Within r2SCAN meta-GGA, AlSbO4 (Cmmm) is found to have a computed E_gap of 2.70 eV.

Within GW (G0W0 from r²SCAN), berlinite (aluminium orthophosphate) (P3121) is found to have a computed E_gap of 9.71 eV. Experiment gives AlPO4 (phase not stated) an optical gap of 8.1 eV.

GeSi2O6 (C2) was studied in HSE06 hybrid DFT, where its computed E_gap equals 6.76 eV.

Within DD-r²SCANH with spin-orbit coupling, RbAl(SeO4)2 (P-1) is found to have a computed E_gap of 8.39 eV.

Within DFT (PBE), Li2MgGeO4 (Pmn21) is found to have a computed E_gap of 3.82 eV. As measured, it has a band gap of 5.47 eV (orthorhombic Pmn2_1, powder, 300 K, diffuse reflectance spectroscopy).

SrBi2Te4 (R-3m) was studied in HSE06 hybrid DFT, where its computed E_gap equals 1.31 eV.

Lu2B4O8(C2O4) (P-1) was studied in HSE06 hybrid DFT, where its computed E_gap equals 5.03 eV.

Within HSE06 hybrid DFT, Be11C4N2 (R-3m) is found to have a computed E_gap of 1.77 eV.

Within HSE06 hybrid DFT, thorium nitride iodide (P4/nmm) is found to have a computed E_gap of 3.61 eV.

NaLuHf2O6 (R3) was studied in HSE06 hybrid DFT, where its computed E_gap equals 6.37 eV.

Within r²SCAN+rVV10, chalcopyrite copper thiogallate is found to have a computed E_gap of 1.28 eV. Experiment gives it a band gap of 2.5 eV (10 K, free-exciton photoluminescence).

Within DFT (PBE), thallium indium telluride (P42/mmc) is found to have a computed E_gap of 0.00 eV. In the lab, TlInTe2 (I4/mcm) shows a band gap of 0.86 eV (indirect).

Within r2SCAN meta-GGA, NaSbSe2 (P21/c) is found to have a computed E_gap of 1.24 eV. In the lab, NaSbSe2 (Fm-3m) shows a band gap of 1.3 eV (298 K, approximate).

zinc-blende indium monophosphide was studied in r2SCAN meta-GGA, where its computed E_gap equals 1.03 eV. As measured, it has a band gap of 1.35 eV (cubic (-43m)).

chalcopyrite NaPN2 (I-42d) was studied in HSE06 hybrid DFT, where its computed E_gap equals 6.17 eV.

Sr2AuAs (Fm-3m) was studied in HSE06 hybrid DFT, where its computed E_gap equals 0.80 eV.